Calculated properties

When La6As2Se3S (space group C2) is calculated with GGA-PBEsol, the ΔH_f is -1.93 eV per atom.
When triclinic Br3INb2O2 (space group #1) is calculated with r²SCAN+D3(BJ) (remark: doubtful), the electron effective mass m* is 0.91 m0.
We ran HISS on tetragonal BaGa3Zn (space group #107) and found that its minimum optical phonon frequency ω_min at the Γ point (imaginary modes negative) is 78.85 cm^-1.
We ran MACE-MPA-0 (machine-learned potential) on orthorhombic BTO and found that its mean atomic volume is 13.5 Å3/atom. When it is measured, the volume is 12.87 Å³/atom (diffraction).